trigonal Cd2HgSeTe2 (P3m1) was studied in HSE06, where its calculated band gap E_g equals 0.45 eV.

A neutral P-on-N antisite in trigonal B2NP (P3m1) (36-atom cell, chemical potentials of the pure elements) was studied in MACE-MPA-0 (machine-learned potential), where its E_f equals 1.08 eV.

Within PBEsol, orthorhombic BaSrBi(100) surface (Imm2) (5.1 Å thick layer) is found to have an ionization potential of 2.19 eV.

Within PBE, the (010) surface of ZrTiN2 (Pmmn) (6.7 Å film) is found to have a γ_surf of 1.23 J/m².

Within RPBE, monoclinic YNbO4(001) surface (P2/c) (5.3 Å thick layer) is found to have an E_vac − E_CBM of 2.72 eV.

Within PBEsol, face-centered cubic Ru(110) surface (6.7 Å thick layer) is found to have a γ_surf of 3.26 J/m².

rock-salt PbSe (Fm-3m) was studied in r²SCAN, where its calculated band gap E_g equals 0.67 eV. In experiments on PbSe (Fm-3m), the band gap is 0.28 eV (300 K).

Within PET-OMat-S (machine-learned potential), chalcopyrite-type ZnSnSb2(110) surface (4.4 Å thick layer) is found to have a γ_surf of 0.38 J/m².

Within PBE+D3(BJ), orthorhombic WMoSe4 (Pmma) is found to have a mean atomic volume of 19.8 Å³/atom.

Within PBEsol, tetragonal LaCu2Si2(100) surface (I4/mmm) (6.2 Å thick layer) (remark: doubtful: it includes the strain energy of another functional's geometry) is found to have a γ_surf of 1.79 J/m².

Within LDA, alpha-MnTe(10-10) surface (P63/mmc) (7.3 Å thick layer) (remark: not the ground state) is found to have a density of states within about 0.2 eV of the Fermi energy of 0.712 states/eV per atom, a spin polarization P close to the Fermi level of -5.00 % and a largest single-site spin moment (m_max) of 4.022 Bohr magnetons.

monoclinic CoPt (P2/m) was studied in PBEsol, where its density of states within about 0.2 eV of the Fermi energy equals 1.064 states/eV per atom, its spin polarization P close to the Fermi level equals -57.09 % and its largest single-site spin moment (m_max) equals 1.830 Bohr magnetons. Experimentally, CoPt (P4/mmm) has an ordered moment of 1.7 μB (for Co, on a powder).

The (110) surface of AgPS3 (C2/m) (22.6 Å film) was studied in PBE0@PBE, where its E_vac − E_CBM equals 3.53 eV.

Within PBE, MoTa2VO8 (Cm) is found to have a magnetic moment of 0.25 μ_B/atom.

A neutral As vacancy (5-fold site) in monoclinic TaAs2 (C2/m) (biaxially strained by -0.8% in the (010) plane, cell of 36 atoms) was studied in PBEsol, where its mean outward relaxation of the nearest neighbours around the defect equals 0.026 Å and its largest displacement of a host atom equals 0.121 Å.

Within LDA, trigonal TiSSe (P3m1) is found to have a density of states within about 0.4 eV of the Fermi energy of 0.290 states/eV per atom.